Computed values

With GAM, we obtain for Cl2ILi in P63/mmc, #194 a cell volume per atom of 28.9 Å³/atom. With GGA-PBEsol, we obtain for NbRh in P21/m, #11 a cell volume per atom of 15.5 Å³/atom. Measurements on NbRh (P4/mmm) find a volume of 15.38 Å³/atom (diffraction). Calculations on Co6GeSi2Zn3 in Cmmm, #65 (biaxially strained by -2% in the (001) plane) with GGA-PBEsol yield a cell volume per atom of 10.9 Å³/atom. Calculations on GaLi2LuS4 in I-4, #82 with MS-PBEl yield a cell volume per atom of 22.8 Å³/atom. With r2SCAN-L, we obtain for AgAl2Pd in Fm-3m, #225 a cell volume per atom of 15.1 Å³/atom. Calculations on Co4RhTa in F-43m, #216 with HSE06 (remark: doubtful) yield a cell volume per atom of 12.8 Å³/atom. Calculations on Al2Cu2S3Se in C2, #5 with r²SCAN yield a cell volume per atom of 19.1 Å³/atom. With GGA-PBEsol, we obtain for RhRu3Sn8 in P422, #89 a cell volume per atom of 19.3 Å³/atom. Calculations on MgCd3S2Se2 in R3m (-1% biaxial strain in the (0001) plane) with r2SCAN+SOC yield a cell volume per atom of 20.7 Å³/atom. With GGA-PBEsol, we obtain for chalcopyrite CuGaSe2 in I-42d (+1.6% uniaxial strain along [100]) a cell volume per atom of 21.6 Å³/atom. When unstrained CuGaSe2 (I-42d) is measured, the volume is 21.76 Å³/atom (293 K, diffraction). With GGA-PBEsol, we obtain for S3Se2SnZn4 in Imm2, #44 a cell volume per atom of 18.2 Å³/atom. Calculations on AgLa2Rh2 in P2/m, #10 with GGA-PBEsol yield a cell volume per atom of 22.8 Å³/atom. With AM05, we obtain for CsF6GaZn in P312, #149 a cell volume per atom of 17.9 Å³/atom. Calculations on LuSe2 in C2/m, #12 with GGA-PBEsol yield a cell volume per atom of 24.3 Å³/atom. With PET-OMAD-S (machine-learned potential), we obtain for Br4I2K2LiSc in I4/m, #87 (biaxially strained by +1.5% in the (110) plane) a cell volume per atom of 31.4 Å³/atom. With PET-OMat-S (machine-learned potential), we obtain for ordered In0.75Ga0.25P in R-3m, #166 a cell volume per atom of 20.1 Å³/atom.